DFT results

We ran MACE-MPA-0 (machine-learned potential) on ordered Hf0.5Zr0.5O2 in P21/c and found that its volume per atom is 13.0 Å^3/atom.
We ran PBEsol on Ga3PAsSb in P3m1 (+1.5% biaxial strain parallel to (0001)) and found that its out-of-plane strain ε_⊥ for the (0001) orientation is -0.691 %.
When Fe2Co3Ag3 in P4mm is calculated with PBEsol, the net magnetization is 1.37 μB/atom.
We ran PET-MAD-S 1.6+D3(BJ) (machine-learned potential) on LuAl3O6 in R3 (-1.6% uniaxial deformation along [1-100]) and found that its volume per atom is 9.4 Å^3/atom.
We ran r2SCAN+D4 on AuGaTe2 in P3m1 and found that its N(E) within ~0.2 eV of E_F is 0.311 states/eV per atom.
We ran PBE on ordered Mg0.375Cd0.625Te in Amm2 (ordered, space group Amm2, 54% unlike pairs) and found that its hole effective mass (harmonic mean over directions) is 0.254 m₀.
When Ba3ZrTi2O9 in Pmm2 is calculated with HSE06, the calculated band-gap energy is 3.65 eV.
We ran r2SCAN+rVV10 on maricite sodium manganese orthophosphate in Pnma (-1.5% biaxial strain parallel to (100)) (remark: not the ground state) and found that its net magnetization is 0.71 μB/atom.
When a 2D sheet of MnBiSbTe4 is calculated with LDA, the maximum spin magnetic moment on a single atom is 4.037 μB.
When SrHfSb6 in Cm is calculated with PBE, the lattice parameter a is 9.456 angstrom, the unit-cell edge length b is 8.571 angstrom, the lattice parameter c is 6.005 angstrom, the D_calc is 7.113 g/cm^3, the ⟨d_NN⟩ is 2.984 angstrom and the angle β between the conventional lattice vectors a and c is 107.0 deg.
We ran r2SCAN on Ti2W2AlC3 in P3m1 (+2% uniaxial deformation along [0001]) and found that its N(E) within ~0.4 eV of E_F is 0.284 states/eV per atom, its strain energy E_s is 4.629 meV per atom and its uniaxial stress (+ tensile, − compressive) is 6.360 GPa.
When ZrSiC2 in P63mc is calculated with PBE, the E_form is -0.04 eV per atom.
When SnS2 in I-42d is calculated with optB88-vdW (remark: doubtful: it relaxed to a cell whose proportions differ from the given one's by over 8%; without LO-TO splitting), the highest-frequency Γ mode without LO–TO splitting is 321 cm⁻¹. As measured, SnS2 (P-3m1) has a highest zone-centre phonon of 339 cm⁻¹ (single crystal, room-temperature far-infrared reflectivity).
When zinc-blende AlAs in F-43m (-1.5% biaxial strain in the (110) plane) is calculated with LDA, the calculated minimum direct band gap is 2.153 eV. Measurements on unstrained AlAs (zincblende, F-43m) find a smallest direct gap of 3.14 eV (300 K, transmission).
We ran HSE06 on Ba2PbSn3O9 in P4/mmm and found that its calculated band-gap energy is 2.24 eV.
When ordered AlTa0.5Nb0.5N2O in P1 (+2% biaxial strain parallel to (001)) is calculated with PBE, the volume per atom is 16.9 Å^3/atom.
When Au3Cu3Sn2 in P-6m2 (+2% biaxial strain parallel to (0001)) is calculated with LDA, the calculated band-gap energy is 0.00 eV.
We ran r2SCAN+SOC on B2 AlIr (remark: doubtful) and found that its N(E) within ~0.2 eV of E_F is 0.221 states/eV per atom.
When Ag2CuSn in P21/m (+2% biaxial strain parallel to (001)) is calculated with PBEsol, the volume per atom is 16.9 Å^3/atom.
When MnPtSb in P-43m is calculated with SCAN (remark: doubtful: it includes the strain energy of another functional's geometry), the ΔE relative to the F-43m configuration is 267.8 meV per atom.
We ran LDA on CrMn2GaN in P4/mmm (-2% biaxial strain parallel to (001)) and found that its volume per atom is 9.9 Å^3/atom.
When InGa5N6 in Cm (-1% biaxial strain in the (001) plane) is calculated with HSE06@PBE, the calculated minimum direct band gap is 2.265 eV.
When NbCo2Ni in P4/mmm is calculated with PBEsol, the net magnetization is 0.19 μB/atom.
When ordered Sn0.5Ge0.5O2 in I41md (+1.5% biaxial strain parallel to (001)) is calculated with PBEsol (remark: doubtful), the total (electronic + ionic) dielectric constant is 20.4.